DFT results

At the DFT (LDA) level, the calcium gallium oxide Ca3GaO in Pm-3m (-0.8% equibiaxial strain in (001)) (remark: without LO-TO splitting) shows a highest-frequency Γ mode without LO–TO splitting of 355 cm⁻¹.
At the r2SCAN+rVV10 level, the rhenium gallium carbide Re2GaC in R3m shows a volume per atom of 12.4 Å³ per atom.
According to DFT-r2SCAN, copper(I) oxide in Cmcm has a ΔHf of -0.39 eV per atom. Experimentally, Cu2O (cuprite, Pn-3m) has a formation enthalpy of -0.5825 eV/atom (298 K).
At the r2SCAN+rVV10 level, 1T-manganese diselenide shows an electronic DOS in a window of about ±0.2 eV centered on the Fermi energy of 0.276 states/eV per atom, a Fermi-surface average of vF of 4.337 10⁵ m/s, a near-EF spin polarization of 79.79 % and a largest local magnetic moment (spin contribution) of 3.432 μ_B. In the lab, MnSe2 (pyrite, Pa-3) shows an ordered moment of 5 μB (for Mn).
At the optB86b-vdW level, the lanthanum cadmium mercury silicide LaCd2HgSi in I4mm (remark: doubtful: it includes the strain energy of another functional's geometry) shows a ΔHf of -0.35 eV per atom.
According to rev-vdW-DF2, tin diselenide in R-3m has a volume per atom of 27.6 Å³ per atom. Experiment gives SnSe2 (P-3m1) a volume of 25.64 Å³/atom (diffraction).
At the MS-PBEl level, Li2BaSbP in I4mm shows a ΔHf of -0.83 eV per atom.
At the LAK level, the hafnium niobium aluminum carbide HfNb2AlC4 in Pmmm shows a volume per atom of 11.3 Å³ per atom.
At the HSE03 level, Li4In3Ga in P4/mmm (remark: doubtful) shows an electronic DOS in a window of about ±0.2 eV centered on the Fermi energy of 0.260 states/eV per atom.
At the DFT-r2SCAN level, HfNb3S6 in R-3 shows an electron band mass of 0.52 m₀.
At the DFT-PBEsol level, Na2FrAsTe4 in I-42m (remark: doubtful: the gap is so narrow that the bands may be inverted) shows an electron band mass of 0.52 m₀.
According to DFT-r2SCAN, SnCs2BrCl3I2 in Fmm2 (+1% equibiaxial strain in (100)) has a volume per atom of 38.1 Å³ per atom.
At the DFT (LDA) level, the cadmium indium tin oxide CdIn2SnO6 in R3 shows a volume per atom of 12.6 Å³ per atom.
At the DFT-r2SCAN level, the potassium zinc oxide K2ZnO2 in I4/mmm shows a volume per atom of 20.1 Å³ per atom.
At the DFT-PBEsol level, zirconium germanate in Cmmm (+0.8% equibiaxial strain in (010)) shows a theoretical band gap of 1.26 eV.
At the DFT-r2SCAN level, the lithium strontium nitride LiSrN in P42/mmc shows a volume per atom of 18.1 Å³ per atom.